{"compound": "Al4Ga4N5P3", "space_group": "#6", "system": "C_N (site 3 of 5), 10% C", "method": "PBE", "unit-cell edge length a [Å]": 4.878, "lattice parameter b [Å]": 3.365, "lattice parameter c [Å]": 14.02, "mean dopant-site bond length (CN = 4) [Å]": 1.991, "ΔV_atom/V_atom [%]": 0.094}
{"compound": "rock salt AgCl", "space_group": "#225", "system": "S_Cl, 25% S", "method": "PBE", "unit-cell edge length a [Å]": 5.500, "mean dopant-site bond length (CN = 6) [Å]": 2.750, "ΔV_atom/V_atom [%]": -5.524}
{"compound": "InCuO2", "space_group": "#156", "method": "PBEsol", "unit-cell edge length a [Å]": 3.424, "lattice parameter c [Å]": 5.350, "crystal density [g/cc]": 6.432, "average distance from each atom to its closest neighbor [Å]": 2.057, "smallest interatomic separation [Å]": 1.998}
{"compound": "GeSi5", "space_group": "#2", "method": "PBE", "unit-cell edge length a [Å]": 3.906, "lattice parameter b [Å]": 6.766, "lattice parameter c [Å]": 10.31}
{"compound": "Sc3AlN4", "space_group": "R-3m", "method": "PBEsol", "unit-cell edge length a [Å]": 3.100, "lattice parameter c [Å]": 30.21}
{"compound": "AlIn5Sb6", "space_group": "#25", "method": "PBEsol", "unit-cell edge length a [Å]": 4.567, "lattice parameter b [Å]": 13.73, "lattice parameter c [Å]": 6.443}
{"compound": "half-Heusler GaLiSi", "method": "PBEsol", "remark": "doubtful", "unit-cell edge length a [Å]": 5.862, "average distance from each atom to its closest neighbor [Å]": 2.538, "mean Si–neighbor distance (4 nearest neighbors) [Å]": 2.538, "experimental value": "a = 6.091 Å (diffraction)"}
{"compound": "SnLa3", "space_group": "#221", "method": "PBE", "unit-cell edge length a [Å]": 5.048, "experimental value": "a = 5.125 Å (diffraction)"}
{"compound": "thortveitite (Sc2Si2O7)", "method": "PBE", "unit-cell edge length a [Å]": 6.555, "lattice parameter b [Å]": 8.589, "lattice parameter c [Å]": 4.748, "experimental value": "a = 6.505, b = 8.501, c = 4.68 Å (295 K, powder X-ray diffraction, on the paper's own axes)"}
{"compound": "fcc Ag", "system": "Li_Ag, 6.25% Li", "method": "PBE", "unit-cell edge length a [Å]": 4.135, "mean dopant-site bond length (CN = 12) [Å]": 2.905, "ΔV_atom/V_atom [%]": -1.013}
{"compound": "RuGe", "space_group": "#221", "method": "PBEsol", "unit-cell edge length a [Å]": 2.997, "crystal density [g/cc]": 10.71, "average distance from each atom to its closest neighbor [Å]": 2.595, "smallest interatomic separation [Å]": 2.595}
{"compound": "InSb-I", "system": "Te_Sb, 1 in 16", "method": "PBEsol", "unit-cell edge length a [Å]": 6.546, "mean dopant-site bond length (CN = 4) [Å]": 2.935, "ΔV_atom/V_atom [%]": 1.131}
{"compound": "AgMg", "space_group": "#166", "method": "PBEsol", "unit-cell edge length a [Å]": 3.013, "lattice parameter c [Å]": 13.80, "crystal density [g/cc]": 6.066, "average distance from each atom to its closest neighbor [Å]": 2.884, "smallest interatomic separation [Å]": 2.884, "experimental value": "AgMg (beta', Pm-3m): density 6.033 g/cm³ (single crystal, 300 K)"}
{"compound": "TaB", "space_group": "#225", "method": "PBE", "unit-cell edge length a [Å]": 4.600, "crystal density [g/cc]": 13.09, "average distance from each atom to its closest neighbor [Å]": 2.300, "smallest interatomic separation [Å]": 2.300, "experimental value": "TaB (Cmcm): density 14 g/cm³ (ceramic, listed as bulk density)"}
{"compound": "NbTaAl2N4O2", "space_group": "#1", "method": "PBEsol", "unit-cell edge length a [Å]": 5.408, "lattice parameter b [Å]": 5.798, "lattice parameter c [Å]": 5.806}
{"compound": "TiGeSi", "space_group": "#15", "method": "PBEsol", "unit-cell edge length a [Å]": 4.872, "lattice parameter b [Å]": 8.363, "lattice parameter c [Å]": 4.950, "crystal density [g/cc]": 5.616, "average distance from each atom to its closest neighbor [Å]": 2.564, "β angle of the conventional unit cell [°]": 119.4}
{"compound": "BaH2", "space_group": "Pnma", "system": "La substituting for Ba, 1 in 8", "method": "r2SCAN", "unit-cell edge length a [Å]": 6.673, "lattice parameter b [Å]": 4.093, "lattice parameter c [Å]": 7.773, "mean dopant-site bond length (CN = 9) [Å]": 2.520, "ΔV_atom/V_atom [%]": -4.000}
{"compound": "HfSTe", "system": "2D slab", "method": "PBE", "unit-cell edge length a [Å]": 3.790, "average distance from each atom to its closest neighbor [Å]": 2.665, "separation of the outermost nuclei along the surface normal [Å]": 3.209, "mean S–neighbor distance (3 nearest neighbors) [Å]": 2.544}
{"compound": "CsPt2Se3", "space_group": "R-3m", "method": "PBEsol", "unit-cell edge length a [Å]": 7.431, "lattice parameter c [Å]": 20.96, "crystal density [g/cc]": 7.555, "average distance from each atom to its closest neighbor [Å]": 2.630, "mean Cs–neighbor distance (19 nearest neighbors) [Å]": 4.063}
{"compound": "Nb2LiNaO6", "space_group": "#146", "system": "N_O (site 1 of 2), 1 in 24", "method": "PBEsol", "unit-cell edge length a [Å]": 5.285, "lattice parameter c [Å]": 14.87, "mean dopant–nearest-neighbour distance [Å]": 1.989, "ΔV_atom/V_atom [%]": 0.481}
{"compound": "Sn2KCl5", "space_group": "#69", "method": "r2SCAN", "unit-cell edge length a [Å]": 11.36, "lattice parameter b [Å]": 11.36, "lattice parameter c [Å]": 14.05}
{"compound": "Al3Lu", "space_group": "#194", "method": "r2SCAN", "unit-cell edge length a [Å]": 6.119, "lattice parameter c [Å]": 4.543, "crystal density [g/cc]": 5.770, "average distance from each atom to its closest neighbor [Å]": 2.810, "smallest interatomic separation [Å]": 2.749}
{"compound": "CuCaH3", "space_group": "#221", "system": "Ga_Cu, 1 in 8", "method": "PBEsol", "unit-cell edge length a [Å]": 3.617, "mean dopant-site bond length (CN = 6) [Å]": 1.985, "ΔV_atom/V_atom [%]": 4.218}
{"compound": "Si", "space_group": "#141", "system": "In_Si, under +1% of biaxial strain in the (001) plane, 1 in 54", "method": "PBEsol", "unit-cell edge length a [Å]": 3.881, "lattice parameter c [Å]": 5.412, "mean dopant-site bond length (CN = 4) [Å]": 2.516, "ΔV_atom/V_atom [%]": 0.396}
{"compound": "Al5PAs3Sb", "space_group": "#8", "method": "r2SCAN", "unit-cell edge length a [Å]": 21.07, "lattice parameter b [Å]": 4.053, "lattice parameter c [Å]": 5.730, "crystal density [g/cc]": 3.613, "average distance from each atom to its closest neighbor [Å]": 2.446, "β angle of the conventional unit cell [°]": 105.8}
{"compound": "TaOs2Al", "space_group": "Fm-3m", "method": "PBEsol", "unit-cell edge length a [Å]": 6.172}
{"compound": "HgCdSSe", "space_group": "#160", "system": "under -1.5% of biaxial strain in the (0001) plane (on the ordered crystal's own axes)", "method": "PBEsol", "unit-cell edge length a [Å]": 4.174, "lattice parameter c [Å]": 20.98}
{"compound": "ZnMgO2", "space_group": "#166", "method": "PBE", "unit-cell edge length a [Å]": 3.042, "lattice parameter c [Å]": 14.81, "crystal density [g/cc]": 5.108, "average distance from each atom to its closest neighbor [Å]": 2.135, "smallest interatomic separation [Å]": 2.122}
{"compound": "Sn4Pd", "space_group": "#68", "method": "PBE", "unit-cell edge length a [Å]": 6.535, "lattice parameter b [Å]": 11.64, "lattice parameter c [Å]": 6.525, "crystal density [g/cc]": 7.776, "average distance from each atom to its closest neighbor [Å]": 2.824, "smallest interatomic separation [Å]": 2.824, "experimental value": "a = 6.441 Å (298 K, Bond X-ray diffractometry, on the paper's own axes)"}
{"compound": "Sc2Co", "space_group": "I4/mcm", "method": "PBE", "unit-cell edge length a [Å]": 6.302, "lattice parameter c [Å]": 5.633, "crystal density [g/cc]": 4.420, "average distance from each atom to its closest neighbor [Å]": 2.713, "smallest interatomic separation [Å]": 2.713, "experimental value": "a = 6.377, c = 5.618 Å (diffraction)"}
{"compound": "InSc3N4", "space_group": "#12", "system": "Al_In, 1 in 6", "method": "PBE", "unit-cell edge length a [Å]": 13.99, "lattice parameter b [Å]": 3.219, "lattice parameter c [Å]": 10.59, "mean dopant-site bond length (CN = 6) [Å]": 2.180, "ΔV_atom/V_atom [%]": -1.494}
{"compound": "Al5GaP4Sb2", "space_group": "#8", "system": "Mg_Al (site 3 of 5), 10% Mg", "method": "r2SCAN", "unit-cell edge length a [Å]": 21.27, "lattice parameter b [Å]": 3.910, "lattice parameter c [Å]": 6.717, "mean dopant-site bond length (CN = 4) [Å]": 2.619, "ΔV_atom/V_atom [%]": 0.336}